PBEsol predicts that tetragonal TiCd (P4/nmm, no. 129) (+3% biaxial strain in the (001) plane) has a lattice constant a of 2.950 Å, a lattice constant c of 8.554 Å, a density of 7.153 g/cm³, a mean distance to the nearest neighbour of 2.884 Å, a shortest distance from Cd to its first shell of neighbours of 2.950 Å and a longest distance from Cd to its first shell of neighbours of 3.077 Å. In the lab, unstrained TiCd (P4/nmm) shows a = 2.904, c = 8.954 Å (X-ray powder photographs).
PBE0@PBE predicts that zinc-blende ZnS has a calculated smallest direct gap of 4.129 eV. As measured, it has a band gap of 3.6 eV (sphalerite, at Γ).
r2SCAN predicts that tetragonal HfMoC₂ (P-4m2, no. 115) has a density of 8.780 g/cm³, a mean distance to the nearest neighbour of 2.059 Å, a lattice constant a of 3.411 Å, a lattice constant c of 4.853 Å and a mean distance from the Mo site to its 4 nearest neighbours of 2.023 Å.
PBE+D3(BJ) predicts that rock-salt NaCl (Fm-3m) (at 2 GPa) has a mean electron mass of 0.39 m_e.
PET-OMAD-S (machine-learned potential) predicts that β-SrCN₂ (+0.8% biaxial strain in the (0001) plane) has a mean lattice thermal conductivity at 300 K of 8.659 W/(m K), a lattice thermal conductivity across the c axis at 300 K of 8.601 W/(m K), a lattice thermal conductivity along the c axis at 300 K of 8.774 W/(m K) and a mean lattice thermal conductivity at 300 K with a single isotope of each element of 8.693 W/(m K).
PBEsol gives tetragonal TiMoGe₄ (P4/mmm, no. 123) a volume of 15 Å³/atom.
PBEsol on HSE06 bands + spin-orbit coupling predicts that T2-MgAl₂C₂ (+0.8% biaxial strain in the (11-20) plane) has an electron mobility at 300 K (mean over directions) of 207.8 cm²/(V s), an electron mobility at 300 K (in the strained plane, on average) of 212.7 cm²/(V s), an electron mobility at 300 K (normal to the strained plane) of 198.2 cm²/(V s), a hole mobility at 300 K (mean over directions) of 52.95 cm²/(V s), a hole mobility at 300 K (in the strained plane, on average) of 68.55 cm²/(V s) and a hole mobility at 300 K (normal to the strained plane) of 21.77 cm²/(V s).
r2SCAN gives tetragonal ZrRuPtSi₂ (I-4m2, no. 119) a density of states within about 0.2 eV of the Fermi level of 0.351 states/eV per atom, a shear modulus (Hill average) of 102.4 GPa, a Young's modulus (Hill average) of 263.7 GPa, an elastic constant C11 of 335.4 GPa, an elastic constant C12 of 150.0 GPa and an elastic constant C13 of 130.5 GPa.
PET-OMAD-S (machine-learned potential) gives In2GaN3 (P-3m1) an elastic constant C44 of 96.71 GPa, a Poisson's ratio (Hill average) of 0.285, a longitudinal speed of sound in a polycrystal of 6.082 km/s, a transverse speed of sound in a polycrystal of 3.337 km/s and an elastic Debye temperature of 490.2 K.
PBEsol predicts that cubic ordered Zn₀.₇₅Cd₀.₂₅O (Pm-3m, no. 221) has a volume of 11 Å³/atom.
r2SCAN gives rhombohedral ordered Zr₀.₅Ti₀.₅N (R3m, no. 160) a volume of 14 Å³/atom.
PBEsol gives tetragonal InBN₂ (P-4m2, no. 115) (+1% biaxial strain in the (110) plane, other dimensions held) an energy relative to the unstrained cell of 2.882 meV/atom and a mean in-plane stress, positive in tension of 5.038 GPa.
PBEsol predicts that ε-Ti2N (P42/mnm) (+1.2% biaxial strain in the (001) plane) has a density of states within about 0.2 eV of the Fermi level of 0.473 states/eV per atom, a Drude plasma energy (mean over directions) of 3.800 eV, a Drude plasma energy (in the basal plane) of 3.104 eV, a Drude plasma energy (along c) of 4.904 eV, a resistivity times mean free path, ρλ (mean over directions) of 12.88 10⁻¹⁶ Ω m² and a resistivity times mean free path, ρλ (in the basal plane) of 19.34 10⁻¹⁶ Ω m².
r2SCAN predicts that MgZnO2 (P3m1) (+1.5% uniaxial strain along [0001]) has a volume of 12 Å³/atom.
LDA predicts that cubic ZrNi₂Sn (Fm-3m, no. 225) has a calculated band gap of 0.0 eV. Experimentally, ZrNi2Sn (Fm-3m) has a band gap of 0 eV (Heusler, a metal, no gap).
PBE+D3(BJ) gives fluorite-type LaH₂ a density of states within about 0.2 eV of the Fermi level of 0.318 states/eV per atom, a mean Fermi velocity of 5.074 10⁵ m/s, a shear modulus (Hill average) of 33.42 GPa, a Young's modulus (Hill average) of 85.71 GPa, an elastic constant C11 of 91.46 GPa and an elastic constant C12 of 52.75 GPa.